Computed values

Crystal & Symmetry & Case & Functional & Remark & Result & experiment \\
\hline
trigonal ordered CrS1.5Se0.5 & No. 156 & - & r²SCAN+D3(BJ) & - & lattice constant a 3.072 Å; lattice constant c 12.40 Å; density 4.575 g/cm³; mean distance to the nearest neighbour 2.300 Å; shortest distance from Cr to its first shell of neighbours 2.273 Å; longest distance from Cr to its first shell of neighbours 2.393 Å & - \\
monoclinic ordered Fe5Si0.5Ge0.5 & No. 12 & - & N12 & - & volume 10.9 Å³ per atom & - \\
trigonal Cd6S3Se2Te & No. 157 & - & M06-2X & - & calculated smallest direct gap 3.817 eV & - \\
monoclinic C2I4S2 & No. 14 & - & mBEEF & - & hole mass (harmonic mean over directions) 0.794 m_e & - \\
Al8P3As4Sb & Pm & - & r²SCAN+D3(BJ)-ATM & doubtful & mean electronic relative permittivity 8.182; long-wavelength refractive index (mean over directions) 2.860 & - \\
trigonal LiCaScF6 & No. 143 & - & r2SCAN & doubtful & electron effective mass 4.42 electron masses & - \\
trigonal ordered GaSe0.5S0.5 & No. 156 & - & HSE06+D3 & without LO-TO splitting & highest zone-center phonon 344 cm⁻¹ & GaSe0.5S0.5 (alloy, layered hexagonal, P63/mmc): highest zone-centre phonon 340 cm⁻¹ (Raman spectroscopy) \\
TaNb2V2 & Cm & - & vdW-DF-cx & doubtful: it includes the strain energy of another functional's geometry & energy of mixing from TaNb4 and TaV4 in the I4/m structure 43.53 meV/atom & - \\
KBaTa2O6 & Fm-3m & - & PBEsol & without LO-TO splitting & highest zone-center phonon 817 cm⁻¹ & - \\
tetragonal YMoGe & No. 129 & - & LDA & - & magnetic moment 0.00 μB per atom & - \\
monoclinic CoV2S6 & No. 12 & - & rVV10 & - & formation energy -0.78 eV per atom & - \\
triclinic LuMoO4Br & No. 2 & -1.6% uniaxial strain along [001] & HSE06 & - & lattice constant a 5.977 Å; lattice constant b 6.588 Å; lattice constant c 6.832 Å; density 5.716 g/cm³; mean distance to the nearest neighbour 1.974 Å; shortest distance from O to its first shell of neighbours 1.734 Å & - \\
HfRh4Zn2Si & P4/mmm & - & TM & - & density of states within about 0.2 eV of the Fermi level 0.217 states/eV per atom & - \\
hexagonal CaNi3In2 & No. 191 & - & LDA & - & formation energy -0.20 eV per atom & - \\
tetragonal V3Mo5 & No. 123 & - & r²SCAN+rVV10 & - & volume 14.5 Å³ per atom & - \\
Ta2NiAl3 & P63/mmc & - & PBEsol & - & volume 14.5 Å³ per atom & - \\
TaNiAl & Imma & - & r²SCAN+rVV10 & - & density of states within about 0.2 eV of the Fermi level 0.782 states/eV per atom & - \\
rhombohedral SrPtZn2 & No. 160 & - & LDA & - & formation energy -0.54 eV per atom & - \\
hexagonal Cu6MgAl & No. 187 & - & PBEsol & - & bulk modulus 133 GPa & - \\
BN & F-43m & +3.6% uniaxial strain along [001] & PET-OMAD-S (machine-learned potential) & without LO-TO splitting & highest zone-center phonon 1034 cm⁻¹ & unstrained BN (zinc blende (cubic), F-43m): highest zone-centre phonon 1056 cm⁻¹ (Raman scattering) \\
A15 V3Ga & - & +1.5% biaxial strain in the (001) plane & PBEsol & - & lowest optical phonon at the zone centre (negative if imaginary) 44.57 cm⁻¹ & - \\
orthorhombic Al4Sb3Se & No. 25 & - & r²SCAN-L & - & volume 22.6 Å³ per atom & - \\
monoclinic WO3 & No. 14 & +2.4% shear strain between [001] and [010] & HSE06 & - & calculated band gap 3.05 eV & unstrained WO3 (monoclinic, P21/c): band gap 2.8 eV \\
monoclinic CdZn5SSe5 & No. 6 & on the lattice of MgZn5SSe5 & PBEsol & - & calculated smallest direct gap 1.145 eV & - \\
tetragonal HfTaCu & No. 129 & - & PET-MAD-S 1.6 (machine-learned potential) & - & formation energy -0.10 eV per atom & - \\
cubic Sr2LuAsO6 & No. 225 & - & r2SCAN & - & density 6.846 g/cm³; mean distance to the nearest neighbour 2.063 Å; lattice constant a 7.967 Å; mean distance from Sr to its 12 nearest neighbours 2.821 Å & - \\
orthorhombic Al4CSO3 & No. 36 & - & PBEsol & - & formation energy -1.95 eV per atom & - \\
tetragonal Nb3C2 & No. 127 & - & PBEsol & - & formation energy -0.27 eV per atom & - \\
rhombohedral Na2LiAg3C6 & No. 155 & +1.5% uniaxial strain along [11-20] & PBEsol & - & lowest optical phonon at the zone centre (negative if imaginary) 33.59 cm⁻¹; mean electronic relative permittivity 3.831; long-wavelength refractive index (mean over directions) 1.957 & - \\
cubic ordered V3Ge0.5Si0.5 & No. 200 & - & PBEsol & - & lattice constant a 4.676 Å; density 6.600 g/cm³; mean distance to the nearest neighbour 2.356 Å & - \\
tetragonal Ti3W5 & No. 119 & - & r2SCAN & - & resistivity from phonons at 300 K (in the basal plane) 19.39 μΩ cm; resistivity from phonons at 300 K (along c) 45.62 μΩ cm; electron-phonon coupling constant λ 0.590; electrons' mean free path at 300 K 3.794 nm & - \\
tetragonal V3Pd2 & No. 139 & - & PBEsol & doubtful: it relaxed to a cell whose proportions differ from the given one's by over 8% & volume 13.6 Å³ per atom & - \\